Calculated properties

| formula | space group | system | method | remark | result | experiment |
|---|---|---|---|---|---|---|
| Ag4TeO5 | I4/m | (101) surface | r2SCAN | - | surface energy γ 0.67 J/m² | - |
| BaLa5Ga3 | Pnma | - | r2SCAN | - | formation enthalpy -0.46 eV atom⁻¹ | - |
| BiIrO3 | C2/c | NSP calculation | r2SCAN+rVV10 | - | formation enthalpy -1.02 eV atom⁻¹ | - |
| Mg3Te2S | P4_2/mmc | - | HSE06 | - | calculated Eg^dir 2.66 eV; bandgap calculated with spin–orbit coupling (SOC) 2.59 eV | - |
| C6N4Se2Cl2 | P4_2/m | - | HSE06 | - | calculated Eg^dir 1.07 eV | - |
| BaSe | Cmcm | - | r2SCAN+rVV10 | - | volume per atom 33.4 Å^3/atom | BaSe (Fm-3m): volume = 35.94 Å³/atom (diffraction) |
| pyrochlore Cd2Os2O7 | - | - | r2SCAN | - | shear elastic modulus 92 GPa; Young's modulus E 236 GPa | - |
| CoSi2Bi | P2_1/m | - | r2SCAN+rVV10 | - | ρ_calc 7.54 g cm⁻³; energy relative to the most stable decomposition products 45 meV/atom; atomization energy per atom 4.56 eV atom⁻¹; DOS at EF 0.32 per eV per atom | - |
| Cu2NiCl6 | C2/m | (001) surface | r2SCAN+U | - | VBM depth below vacuum 7.23 eV | - |
| NiCrO3 | P-1 | - | r2SCAN+U | the magnetic order is undecided | largest local moment 1.69 μ_B; volume magnetization μ0M 0.00 T | - |
| Mn2ZnSn | Cmcm | (110) surface | r2SCAN+rVV10 | - | vacuum work function 4.30 eV | - |
| Fe3CoSi4 | R3 | double counting: fixed, bands: r2scan, kelvin: 600 | r2SCAN+DMFT at 600 K with a fixed double counting | - | percentage of magnetic-ion-derived states at the poorer edge of the DMFT gap Eg, reported as 0 if Eg is zero or set by a wide band 0.00 % | - |
| CoMnGaCrN4 | Amm2 | - | r2SCAN | - | ρ_calc 6.11 g cm⁻³; energy relative to the most stable decomposition products 199 meV/atom; atomization energy per atom 4.51 eV atom⁻¹; DOS at EF 0.14 per eV per atom | - |
| CaI2 | Pbcn | - | diffusion Monte Carlo on cohesion (with LDA's fixed nodes, against r2SCAN) | - | diffusion Monte Carlo correction to the cohesive energy 0.04 eV atom⁻¹ | - |
| SiP2N4S | P3 | - | r2SCAN+rVV10 | - | calculated Eg^dir 3.01 eV | - |
| Al2O2(CO3) | Pca21 | - | r2SCAN+rVV10 | - | magnetization M 0.00 μB per atom | - |
| CuHgO2 | C2/m | - | r2SCAN+U+rVV10 | - | net magnetization per magnetic atom after relaxation of the spin directions 0.00 μ_B | - |
| Ni2Sc2Te5 | C2/m | - | r2SCAN+rVV10 | - | largest local moment 0.59 μ_B; volume magnetization μ0M 0.00 T; absolute spin polarisation at the Fermi level 0.00 %; lowest energy among non-FM spin configurations, referenced to FM -23 meV per magnetic atom | - |
| MgMnGe | P4/nmm | - | r2SCAN | - | formation enthalpy -0.30 eV atom⁻¹ | - |
| HgAuTe2 | R-3m | - | r2SCAN | - | magnetization M 0.00 μB per atom | - |
| V3CrGa2N2 | P3m1 | (10-10) surface | r2SCAN | - | surface energy γ 1.56 J/m² | - |
| FeB | Cmcm | - | r2SCAN | - | volume per atom 8.1 Å^3/atom | FeB (Pnma): volume = 8.23 Å³/atom (300 K, diffraction) |
| CmCo3B2 | P6/mmm | - | r2SCAN | - | largest local moment 6.65 μ_B; volume magnetization μ0M 0.00 T; absolute spin polarisation at the Fermi level 0.00 %; lowest energy among non-FM spin configurations, referenced to FM -4 meV per magnetic atom | - |
| NaV3S6 | P-1 | - | r2SCAN | - | bulk elastic modulus 31 GPa | - |
| MgSnSb2 | Pna21 | - | HSE06 | - | calculated E_gap 1.09 eV | - |
| LaMoN3 | R3c | - | PBEsol | - | bulk elastic modulus 169 GPa | - |
| Ta3Al3Bi4 | C2/m | - | r2SCAN+rVV10 | - | volume per atom 24.0 Å^3/atom | - |
| Rb2PdCr2Te4 | Fddd | - | a test of r2SCAN+rVV10's magnetic order (no splitting calculated) | not an altermagnet | mean altermagnetic spin-splitting energy calculated with the HSE06 hybrid functional 0.000 eV | - |
| CoRhZn2 | I4/mmm | - | r2SCAN | - | shear elastic modulus 60 GPa; Young's modulus E 160 GPa | - |
| Si2O3NH | P3_1 | - | the RPA on the volume (on r2SCAN's orbitals) | - | V_RPA 11.34 Å^3/atom | - |
| ZrNbFe4Sn2 | P4/mmm | (001) surface | r2SCAN+rVV10 | - | surface energy γ 1.93 J/m² | - |
| ScZr3B8 | P6/mmm | - | r2SCAN | - | magnetization M 0.00 μB per atom | - |